## Pb2HfTiO6 (Imm2)
DFT (PBE) results
remark: doubtful: it includes the strain energy of another functional's geometry
formation energy per atom: -2.38 eV/atom

## WMoS2Se2 (Pm, monoclinic)
r2SCAN+D3(BJ) results
formation energy per atom: -0.85 eV/atom

## FePt2Ni4 intermetallic (R-3m, rhombohedral), -0.8% biaxial strain in the (0001) plane
DFT (PBE) results
lattice parameter a: 2.632 Å
c-axis lattice parameter: 44.19 Å
mass density: 12.79 g cm⁻³
mean NN distance: 2.541 Å
shortest Pt–neighbor distance in the first coordination shell: 2.632 Å
maximum distance from Pt to its first-shell neighbors: 2.693 Å

## niobium carbide (P6_3/mmc, hexagonal)
TPSS results
volume: 12.1 Å3/atom
experiment: NbC (Fm-3m): volume 11.16 Å³/atom (diffraction)

## NiCuAl intermetallic (P3m1, trigonal)
EAM (force field) results
remark: doubtful: it relaxed to a cell whose proportions differ from the given one's by over 8%
Voigt–Reuss–Hill shear modulus: 24.63 GPa
polycrystalline Young's modulus (Hill): 65.83 GPa
elastic constant C11: 109.5 GPa
elastic constant C12: 48.88 GPa
elastic constant C13: 39.05 GPa
elastic constant C33: 131.1 GPa

## SnGeS3Se (P1, triclinic), +1.5% biaxial strain in the (001) plane
HSE06@PBE results
calculated E_g: 2.91 eV

## Li3Pb intermetallic (Fm-3m, cubic), on the lattice of Li3Ga
MACE-MPA-0 (machine-learned potential) results
v_L (polycrystal): 3.269 km s⁻¹
polycrystalline transverse sound velocity: 1.851 km s⁻¹
Debye temperature from elastic constants: 241.9 K

## InSb3Se2Te4, sheet, on the lattice of BiSb3Se2Te4
hybrid DFT (HSE06) results
remark: doubtful
EA: 4.38 eV

## copper indium gallium sulfide (Cu2InGaS4) (I-4, tetragonal), -1.5% biaxial strain in the (001) plane
MACE-MPA-0+D3(BJ) (machine-learned potential) results
volume: 19.5 Å3/atom

## niobium molybdenum sulfide (NbMo3S8) (Imm2, orthorhombic), +0.5% biaxial strain in the (001) plane
GFN1-xTB (tight binding) results
density of states within about 0.4 eV of the Fermi energy: 0.329 states/eV per atom

## lanthanum scandium aluminum oxide (La2ScAlO6) (Pm, monoclinic)
WC results
electron effective mass m*: 0.64 m₀

## BST50 (P4mm, tetragonal), on the lattice of SrPbTi2O6
DFT (PBEsol) results
ε(0): 216.1
experiment: unstrained Ba0.5Sr0.5TiO3 (alloy, Pm-3m): static permittivity 1908 (at 1 kHz)

## MoSiC2 (P3m1, trigonal), +1% biaxial strain in the (10-10) plane
DFT (PBEsol) results
lowest zone-centre optic mode frequency (negative when imaginary): 153.9 cm⁻¹

## PbFCl-type bismuth oxybromide
GW (G₀W₀@PBE) results
calculated E_g: 3.07 eV
experiment: optical gap 2.64 eV (powder, indirect, diffuse reflectance Tauc plot)

## Cu6S5Te (P3m1)
PET-OMat-S (machine-learned potential) results
formation energy per atom: -0.15 eV/atom

## Ca2FeO2Cl2 (I4/mmm)
DFT (PBEsol) results
magnetization M: 0.46 μB/atom

## silver aluminum telluride (I-42d, tetragonal), +1.6% biaxial strain in the (001) plane
HSE06@PBE results
calculated E_g: 1.80 eV
experiment: unstrained AgAlTe2 (chalcopyrite, I-42d): band gap 2.27 eV (direct)

## yttrium scandium gallium nitride (YScGa4N6) (Cm, monoclinic)
DFT (PBEsol) results
hole conductivity effective mass (directional harmonic mean): 1.458 m₀

## lanthanum lutetium aluminum oxide (LaLuAl2O6) (I-42m, tetragonal), +2% biaxial strain in the (001) plane
DFT (PBEsol) results
electron effective mass m*: 0.75 m₀

## CuO (P42/mmc), -2% uniaxial strain along [110]
PET-MAD-S 1.6 (machine-learned potential) results
volume: 10.7 Å3/atom
experiment: unstrained CuO (C2/c): volume 9.85 Å³/atom (diffraction)

## Sr2FeB6O12 (P-1, triclinic)
PBE+U results
highest spin magnetic moment among all atomic sites: 3.770 Bohr magnetons

## KBaZrNbO6 (F-43m, cubic), -0.8% biaxial strain in the (001) plane
DFT (PBEsol) results
remark: without LO-TO splitting
highest Γ-point phonon frequency: 855 cm⁻¹

## InGaSSe, ultrathin sheet, +1% biaxial strain in its plane
DFT (r2SCAN) results
E_strain: 1.600 meV per atom
average in-plane stress (tensile positive): 0.879 N/m
hole conductivity effective mass (directional harmonic mean): 2.766 m₀

## Ga2PAs (Cm, monoclinic)
DFT (r2SCAN) results
formation energy per atom: -0.49 eV/atom